Calculated properties

As measured, Al2O3 (amorphous) has an electron affinity of 3 eV. Within AM05, the (112̄0) facet of Al₂O₃ (space group R3m, no. 160) (4.5 Å thick film) is found to have an EA of 3.5 eV.
When ZnTe (F-43m) is measured, the electron affinity is 3.53 eV. The (110) surface of ZnTe (space group F-43m) (8.7 Å film) was studied in r²SCAN+D4, where its EA equals 3.1 eV.
The (112̄0) facet of ScAlSb₂ (space group R3m, no. 160) (8.9 Å thick film) was studied in GGA-PBE (remark: doubtful: the cells may differ in a second way, such as a distortion that only some of them made, so their differences needn't come from the stated change), where its EA equals 4.7 eV.
The (100) facet of LiGaO₂ (space group Pna2₁, no. 33) (8.1 Å thick film) was studied in GGA-PBEsol, where its EA equals 3.8 eV.
Within GGA-PBE, the (100) facet of Pb₆S₅Se (space group C2/m, no. 12) (6.4 Å thick film) is found to have an EA of 4.3 eV.
Within PBE+D3(BJ), a 2D slab of Y₂GeI₂ (space group R3̄m, no. 166) (layer count 1) is found to have an EA of 4.4 eV.
The (112̄0) facet of ordered Ga₀.₅Al₀.₅P (space group P3m1, no. 156) (7.7 Å thick film) was studied in HSE06@PBE, where its EA equals 3.6 eV.
In the lab, GaP (cubic, F-43m) shows an electron affinity of 4 eV. The (112̄0) facet of 2H-GaP (7.8 Å thick film) was studied in GGA-PBEsol, where its EA equals 3.9 eV.